Calculated properties

## MoIrNi in P21/m, #11, -0.5% biaxial strain in the (001) plane
r²SCAN results
calculated bandgap energy: 0.00 eV

## C16H16N2S4 in P-1, #2
HSE06+D3(BJ) results
calculated direct gap Eg,dir: 2.936 eV

## ZrHfSnSe6 in P3m1
r²SCAN+rVV10 results
lattice parameter a: 3.791 Å
c: 18.66 Å
mass density: 6.164 g/cc
average nearest-neighbor distance: 2.691 Å

## TiTa2Mo in Immm
PBEsol results
lowest optical-branch frequency at the BZ center (negative for an imaginary mode): 134.8 cm^-1

## HfTi2N3 in C2/m, #12, -1% biaxial strain in the (010) plane
PBEsol results
volume per atom: 9.9 A^3/atom

## GdCdAsO in P4/nmm, #129
LDA+U+SOC results
CBM effective mass: 0.13 m_0

## B-Ta2O5, -4.5% uniaxial strain along [100], other dimensions held
HSE06 results
calculated direct gap Eg,dir: 5.117 eV
strain energy: 27.44 meV per atom
uniaxial stress σ (positive in tension): -16.10 GPa
observed: unstrained Ta2O5 (Amm2): band gap 4.0 eV (powder, diffuse reflectance)

## Zr4N4BrClI2 in C2, #5
HSE06+D3 results
calculated bandgap energy: 2.83 eV